Calculated properties

According to DFT-r2SCAN, Mn replacing W ($\mathrm{Mn_{W}}$) (site 2 of 2) in Mo$_{2}$W$_{2}$NbC$_{5}$ in P3m1 (1 out of 8) has a lattice parameter along the a axis of 2.926 Å, a c of 14.15 Å, an average distance from the dopant site to its 6 nearest neighbors of 2.149 Å and a relative change in volume per atom of -1.029 %. According to DFT-PBEsol, Sc2InGaO6 in P-3m1 has a lattice parameter along the a axis of 3.368 Å and a c of 12.40 Å. At the DFT-PBEsol level, AlZnSc$_{2}$ in Fm$\bar{3}$m shows a lattice parameter along the a axis of 6.665 Å. According to DFT-PBEsol, C replacing N ($\mathrm{C_{N}}$) (next to 1 Sc and 5 Ti) in Ti$_{3}$ScN$_{4}$ in Cmmm (C doping level: 6.25%) has a lattice parameter along the a axis of 6.050 Å, a b lattice parameter of 8.538 Å, a c of 3.017 Å, an average distance from the dopant site to its 6 nearest neighbors of 2.123 Å and a relative change in volume per atom of 0.437 %. According to DFT-PBE, WC-type zirconium monotelluride has a lattice parameter along the a axis of 3.795 Å, a c of 3.889 Å, a density ρ of 7.492 g/cm^3, a mean NN distance of 2.929 Å and a mean interatomic distance between tellurium and its 6 nearest neighbouring atoms of 2.929 Å. Experimentally, it has a = 3.764, c = 3.86 Å (295 K, powder X-ray diffraction). According to DFT-PBE, Zn replacing Al ($\mathrm{Zn_{Al}}$) in AlGaP$_{2}$ in Pmc2$_{1}$ (1 out of 8) has a lattice parameter along the a axis of 3.872 Å, a b lattice parameter of 6.716 Å, a c of 6.405 Å, an average distance from the dopant site to its 4 nearest neighbors of 2.376 Å and a relative change in volume per atom of -0.198 %. According to DFT (LDA), InAlSc$_{2}$N$_{4}$ in Pmm2 has a lattice parameter along the a axis of 3.115 Å, a b lattice parameter of 4.436 Å and a c of 6.174 Å. At the DFT-PBE level, Hf replacing Zr ($\mathrm{Hf_{Zr}}$) in lead zirconate titanate 50/50 in P4mm (1 out of 4) shows a lattice parameter along the a axis of 5.677 Å, a c of 4.393 Å, an average distance from the dopant site to its 5 nearest neighbors of 2.065 Å and a relative change in volume per atom of -0.751 %.